We ran r²SCAN on orthorhombic Cu4Ca3Si4 (Immm) and found that its shear modulus μ is 54 GPa and its E is 134 GPa.
We ran r²SCAN on D03 SnNi3 and found that its formation energy is -0.08 eV/atom. As measured, SnNi3 (LT, P63/mmc) has a formation enthalpy of -99.6 kJ/mol (298 K, nominal composition Ni0.74Sn0.26, tin solution calorimetry).
We ran r²SCAN on tetragonal CuCa2LiN2 (P42/mnm) and found that its net magnetization is 0.00 μB/atom.
We ran r2SCAN+rVV10 on the (01-1) surface of triclinic CaH4P2O8 (P-1) and found that its E_surf is 0.51 J/m².
We ran r²SCAN on kagome SnFe (P6/mmm) and found that its maximum local magnetic moment is 2.60 μB, its magnetisation μ_0M is 0.76 T, its absolute value of the spin polarization at E_F is 8 % and its ferromagnetic stabilization energy relative to the lowest competing magnetic order is 13 meV per magnetic atom. Measurements on it find an ordered moment of 1.85 μB (hexagonal kagome (CoSn type), for Fe, 100 K).
We ran Boltzmann equation in r2SCAN, with Cd's mass set to 38.1 on trigonal CdMg2O3 (P-3m1) (temperature: 300, mass of: Cd, mass: 38.1) and found that its share of κ_lat due to interband phonon tunnelling at 300 K (r2SCAN, Boltzmann equation, mass substitution on one element) is 2.87 %, its four-phonon scattering fraction for heat-carrying modes at 300 K from the Boltzmann transport equation with r2SCAN and an altered atomic mass for one element is 8.7 %, its phonon MFP at 50% κ_L accumulation at 300 K from the r2SCAN BTE with the atomic mass of one element modified is 15.7 nm, its lattice thermal conductivity along the a axis at 300 K from the Boltzmann transport equation in r2SCAN with the atomic mass of one element changed is 16.68 W/mK, its b-axis lattice thermal conductivity at 300 K (BTE, r2SCAN) with the atomic mass of one element changed is 16.68 W/mK and its r²SCAN Boltzmann transport lattice thermal conductivity κ_lat along c at 300 K with an artificial mass for one element is 16.03 W/mK.
When inverse spinel In2MgO4 (Imma) is calculated with r²SCAN, the formation energy is -2.15 eV/atom.
When the (121) surface of Sc7Al3 (Immm) is calculated with PBEsol, the E_surf is 1.45 J/m².